| Formula | Symmetry | System | Functional | Remark | Result | measured |
|---|---|---|---|---|---|---|
| CuSCN | Pbca | structure relaxed at the r²SCAN level | r2SCANh | - | calculated direct gap Eg^dir 3.46 eV | CuSCN (rhombohedral beta-CuSCN, R3m): smallest direct gap = 3.84 eV (film, UV-vis absorption) |
| Sr3Cr2O8 | R-3m | - | r2SCAN+U | - | magnetic moment per atom 0.15 μB/atom | Sr3Cr2O8 (monoclinic, orbitally ordered, C2/c): saturation moment per atom = 0.1515 μB (single crystal, in a saturating field, 1.5 K, pulsed high-field magnetisation) |
| eta-AuSn4 | Ccce | - | LAK | - | E_form 0.19 eV per atom | AuSn4 (η, PtSn4 type, Aea2): formation enthalpy = -39.5 kJ/mol, or -0.0819 eV/atom |
| KSbSe2 | P-1 | - | revPBE+D3 | - | E_form -0.70 eV per atom | - |
| CrB-type YSi | Cmcm | - | HSEsol | - | atomic volume 21.1 Å³/atom | - |
| diamond-cubic Ge | Fd-3m | - | revPBE | - | cell parameter a 5.801 angstrom | a = 5.646 Å (cubic) |
| scheelite-type SrMoO4 | I41/a | - | PBE0 | - | calculated band-gap energy 6.19 eV | - |
| α-CuN3 | - | - | LDA | - | E_form 0.34 eV per atom | formation enthalpy = 281.3 kJ/mol, or 0.7288 eV/atom (thermochemical measurement) |
| brown phase BaNd2CuO5 | - | - | PBE+D3 | - | high-frequency dielectric constant 5.60 | - |
| Bi2Mo3O12 | P2_1/c | - | BLYP | it relaxed far from the starting structure | high-frequency dielectric constant 4.71 | - |
| Ti2SnC MAX phase | P63/mmc | - | r2SCAN | - | E_form -0.80 eV per atom | - |
| CsYTe3O8 | R-3 | - | r2SCANh | - | cell parameter a 7.314 angstrom; lattice constant c 29.103 angstrom | a = 7.377, c = 28.933 Å (298 K, diffraction) |